Computed values

## B1 potassium bromide, at 2 gigapascals
GW (G0W0@LDA) results
calculated energy band gap: 7.18 eV
experiment: KBr (rock salt, Fm-3m) at ambient pressure: band gap 7.4 eV (mostly low-temperature values)

## MgHF in F$\bar{4}$3m, cubic
GGA-PBEsol results
calculated energy band gap: 4.12 eV

## In$_{3}$Ga$_{2}$AlN$_{6}$ in Cm, monoclinic
PBE0@PBE results
calculated energy band gap: 2.40 eV

## VWN$_{2}$Se$_{2}$ in P4/mmm, tetragonal, biaxially strained by -1.5% in the (001) plane
GGA-PBE results
calculated energy band gap: 0.00 eV

## Zn$_{2}$InGaO$_{5}$ in P6$_{3}$/mmc, hexagonal, biaxially strained by +3% in the (0001) plane
PBE+D3(BJ) results
calculated energy band gap: 1.14 eV
experiment: unstrained Zn2InGaO5 (P63/mmc): band gap 3.16 eV (powder, diffuse reflectance)

## AuBiSe$_{2}$ in P3m1, trigonal
HSE06+D3(BJ) results
calculated energy band gap: 0.00 eV

## Al4P3As in Cm, +3.6% biaxial strain in the (001) plane
PBE+D3 results
calculated energy band gap: 1.21 eV

## GeSiCSn in Pmm2, orthorhombic, at 4.5 gigapascals
GGA-PBE results
calculated energy band gap: 0.00 eV

## Sn$_{2}$SeTe$_{3}$ in P3m1, trigonal, fixed Mo$_{2}$SeTe$_{3}$ cell
rev-vdW-DF2 results
calculated energy band gap: 0.00 eV

## GeTiO$_{3}$ in R$\bar{3}$, rhombohedral, biaxially strained by -2% in the (0001) plane
HSEsol results
calculated energy band gap: 1.93 eV

## SiS2-type beryllium chloride
HSE06@PBE results
calculated energy band gap: 7.93 eV

## Mn$_{3}$GaP in Pm$\bar{3}$m, cubic
HSE03 results
remark: not the ground state
calculated energy band gap: 0.00 eV

## WMo$_{3}$Se$_{4}$Te$_{4}$ in P$\bar{6}$m2, hexagonal, biaxially strained by +1% in the (0001) plane
rev-vdW-DF2 results
calculated energy band gap: 0.00 eV

## Hf$_{4}$ZrC$_{2}$N$_{3}$ in Imm2, orthorhombic, biaxially strained by +1.5% in the (001) plane
RPBE results
calculated energy band gap: 0.00 eV

## Au4CoAgSn6 in P3m1
GGA-PBE results
calculated energy band gap: 0.00 eV

## W4SeTe7 in Pm, +4.5% biaxial strain in the (001) plane
PBE+D3(BJ) results
calculated energy band gap: 0.00 eV

## Sn$_{2}$GeSi$_{3}$N$_{8}$ in Pm, monoclinic
HSE06@PBE results
calculated energy band gap: 3.18 eV

## lanthanum tantalate in P$\bar{4}$m2, tetragonal
HSE results
calculated energy band gap: 3.53 eV

## Ga$_{3}$N$_{2}$As in P3m1, trigonal, biaxially strained by -1% in the (0001) plane
r²SCAN results
calculated energy band gap: 0.00 eV

## RbScCuN$_{2}$ in P$\bar{4}$m2, tetragonal, [100]–[001] shear strain: +1.8%
GGA-PBE results
calculated energy band gap: 0.00 eV

## LiCdPO$_{4}$ in Pnma, orthorhombic
HSE06@PBE results
calculated energy band gap: 5.13 eV

## CsRbSnF$_{6}$ in P3m1, trigonal, biaxially strained by +2% in the (10$\bar{1}$0) plane
GW (G0W0@PBE) results
calculated energy band gap: 9.28 eV

## Na$_{2}$CdSe$_{2}$ in Ibam, orthorhombic
PBE0@PBE results
calculated energy band gap: 2.80 eV

## TaNb$_{4}$C$_{5}$ in R$\bar{3}$m, rhombohedral, fixed TaNb$_{4}$N$_{5}$ cell
GGA-PBEsol results
calculated energy band gap: 0.00 eV